Computed values

ZnSnP2 in P-4m2, +1.6% biaxial strain in the (001) plane by v2-sregTM => theoretical electronic band gap 0.72 eV [experiment: unstrained ZnSnP2 (I-42d): band gap = 1.69 eV (295 K, band-to-band photoluminescence)]